First-principles data

Within GFN1-xTB (tight binding), gallium indium phosphide (Ga<sub>2</sub>InP<sub>3</sub>) (P3m1) (biaxially strained by -2.25% in the (0001) plane) is found to have a strain-induced change in total energy of 11.07 meV per atom and a ⟨σ<sub>∥</sub>⟩ (tension positive) of -3.486 GPa.
Within PBEsol, ordered AlAs<sub>0.5</sub>Sb<sub>0.5</sub> (P3m1) (remark: doubtful: the gap is so narrow that the bands may be inverted) is found to have an electron effective mass of 0.10 m_0.
Within RPBE, B1 InN (biaxially strained by +1.6% in the (001) plane) (remark: without LO-TO splitting) is found to have a highest Γ-point phonon frequency of 284 cm-1. Measurements on InN (F-43m) find a highest zone-centre phonon of 457 cm⁻¹ (film, Raman scattering).
Within r2SCAN, anatase (TiO<sub>2</sub>) is found to have a direction-averaged hole mass m<sub>h</sub> (harmonic mean) of 1.462 m_0. Measurements on TiO2 (I41/amd) find a hole mass of 0.8 m_e (anatase, 298 K).
Within PBE, Cu2ZnSnS4 (I-4) (-2.25% uniaxial strain along [001], other dimensions held) is found to have a strain-induced change in total energy of 2.991 meV per atom and a uniaxial normal stress (compression negative) of -2.109 GPa.
SnSiC2 (P3m1) (P3m1 order with 38% unlike pairs) was studied in r2SCAN, where its direction-averaged hole mass m<sub>h</sub> (harmonic mean) equals 0.511 m_0.
Within PBEsol, strontium cobalt germanide (SrCo<sub>2</sub>Ge<sub>2</sub>) (I4/mmm) is found to have an electronic density of states near the Fermi level (within about 0.2 eV) of 0.462 states/eV per atom.
rhenium molybdenum oxide (ReMoO<sub>5</sub>) (Cc) (external pressure of 4 GPa) was studied in PBE, where its cell volume per atom equals 11.5 Å³/atom.
Au<sub>3</sub>AsS<sub>3</sub> (R3c) was studied in PBEsol, where its direction-averaged hole mass m<sub>h</sub> (harmonic mean) equals 0.762 m_0, its Hill-averaged shear modulus G<sub>H</sub> equals 11.45 GPa, its Hill-averaged Young's modulus equals 31.06 GPa, its elastic stiffness c11 equals 48.51 GPa and its elastic stiffness c12 equals 24.41 GPa.
the Sr-Mg compound SrMg<sub>2</sub> (I4/mmm) was studied in PBE, where its formation energy from the elements equals -0.02 eV per atom. In experiments on SrMg2 (MgZn2 type (C14), P63/mmc), the formation enthalpy is -21.3 kJ/mol, or -0.0737 eV/atom (298 K).
Within PBEsol, calcium magnesium telluride (CaMgTe<sub>2</sub>) (P3m1) (biaxially strained by +1.2% in the (0001) plane) is found to have a cell volume per atom of 38.4 Å³/atom.
Within PET-MAD-S 1.6 (machine-learned potential), a sheet of SnSc2Te4 is found to have a lowest optical-branch frequency at the BZ center (negative for an imaginary mode) of 35.29 cm-1.